Calculated properties

r2SCAN meta-GGA predicts that the (2 2 -1) surface of ZnBe2Te3 (space group Cc) has a surface energy of 0.53 J/m^2. r2SCAN meta-GGA gives MnCoP2 (space group Pmn21) a cell volume per atom of 11.7 Å^3/atom. r2SCAN+U+rVV10 gives alpha-FeSO3·3H2O a calculated minimum vertical gap between the valence and conduction bands of 3.53 eV. Experimentally, NaTeF5 (Pnma) has a volume of 15.44 Å³/atom (diffraction). r2SCAN+rVV10 predicts that NaTeF5 (space group Pbcm) has a cell volume per atom of 14.1 Å^3/atom. r2SCAN meta-GGA predicts that the (0 0 1) surface of LiCaFeN2 (space group C2/m) has a surface energy of 0.91 J/m^2. r2SCAN meta-GGA gives TiTa2Fe8Al (space group P3m1) a maximum local magnetic moment of 2.44 Bohr magnetons, a magnetization of 1.12 T, an unsigned degree of spin polarisation at EF of 19 % and a magnetic energy difference ΔE = E_other − EFM (lowest-energy other order) of 23 meV per magnetic atom. r2SCAN meta-GGA gives the (2 2 -1) surface of Ti6In2O (space group C2/m) a vacuum work function of 3.98 eV. r2SCAN meta-GGA predicts that Ca2BeN2 (space group I4/mmm) has a formation energy from the elements of -1.15 eV/atom. When RuAl (Pm-3m) is measured, the formation enthalpy is -120 kJ/mol, or -0.64 eV/atom. r2SCAN meta-GGA predicts that B2 ruthenium monoaluminide has a formation energy from the elements of -0.71 eV/atom. r2SCAN+rVV10 predicts that RbBiSe2 (space group R-3m) has a formation energy from the elements of -0.92 eV/atom. derived from the RPA on the spins' coupling (on r2SCAN+U's orbitals) gives chromium monouranate (space group Pbcn) (remark: too small to rank the orders) an EFM − E_AFM for the lowest antiparallel configuration (RPA) of -2 meV per magnetic atom. r2SCAN meta-GGA gives Ba2Ta2O7 (space group Fd-3m) a formation energy from the elements of -3.15 eV/atom.